First-principles data

1. Mg2ZnO3 (Immm, orthorhombic), (010) surface plane, film thickness 4.3 Å: PBE+D4 ionization potential 5.1 eV
2. ScNbInC (P63mc), (10-10) surface, 5.6 Å film: PBE nearest-neighbor distance averaged over all atoms 2.399 Å, film thickness (nucleus to nucleus) 7.054 Å, shortest interatomic distance d_min 2.113 Å
3. Ge2SSe (P21/m), sheet, 3 layers: r2SCAN+rVV10 ionization potential 4.9 eV [expt.: Ge2SSe (alloy, Pnma): ionisation energy 5.6 eV (XPS)]
4. ordered InSe0.5S0.5 (P-3m1, trigonal), isolated sheet, 1-layer-thick film: r2SCAN+D4 (remark: doubtful: it includes the strain energy of another functional's geometry) formation enthalpy -0.7 eV per atom
5. A15 Ta3Sb, neutral Ta-site vacancy (VTa), Sb-rich environment, 32 atoms per supercell: SevenNet-l3i5 (machine-learned potential) formation enthalpy 0.8 eV
6. Li4NH (I41/a), (001) surface, 9.8 Å film: rSCAN electron affinity χ 1.4 eV
7. CuPt-ordered In0.5Ga0.5As (R3m, rhombohedral): PBE formation enthalpy -0.3 eV per atom
8. ordered Hf0.5Zr0.5O2 (Pc, monoclinic): PBEsol a 5.104 Å, b 5.186 Å, c-axis length 5.270 Å
9. CaLiAs (P-62m, hexagonal), (10-10) surface plane, film thickness 6.2 Å: HSE06@PBE calculated VBM–CBM gap 1.1 eV
10. Al2Cu (P-3m1), Li substituting for Cu, under +2% of biaxial strain in the (0001) plane ({111} on the underlying cubic axes), 1 in 9: PBEsol DOS within ~0.4 eV of E_F 0.310 states/eV per atom
11. beta-InGaO3: r2SCAN calculated VBM–CBM gap 2.0 eV [expt.: band gap 3.3 eV (β-Ga2O3 type, approximate)]
12. Nb5VAs2 (P-4m2, tetragonal): r2SCAN mean atomic volume 16 Å³ per atom